NiCO3 (R-3c, no. 167) by B3LYP → highest magnetic moment on any atom 1.72 μB, volume magnetization μ0M 0.00 T, min(E_non-FM) − EFM -5 meV per magnetic atom; vs experimental value: ordered moment 1.9 μB (for Ni, at 4.5 K, by neutron diffraction, on a powder)
HfMnN2 (I4_1/amd, no. 141) by r2SCAN+rVV10 → highest magnetic moment on any atom 3.84 μB, volume magnetization μ0M 1.16 T, modulus of the electron spin polarization P(EF) 4 %, min(E_non-FM) − EFM 15.7 meV per magnetic atom
PtFe3 (Fm-3m, no. 225) by GGA-PBE → highest magnetic moment on any atom 2.90 μB, volume magnetization μ0M 1.98 T, modulus of the electron spin polarization P(EF) 56 %, min(E_non-FM) − EFM 109 meV per magnetic atom; vs experimental value: PtFe3 (Cu3Au (L1_2) type, ordered, Pm-3m): saturation moment per atom 2.2 μB (extrapolated to 0 K, magnetization); PtFe3 (Pm-3m): ordered moment 2.7 μB (for Fe)
MnNaHO (Cc, no. 9) by r²SCAN → highest magnetic moment on any atom 3.59 μB, volume magnetization μ0M 0.00 T, min(E_non-FM) − EFM -211.8 meV per magnetic atom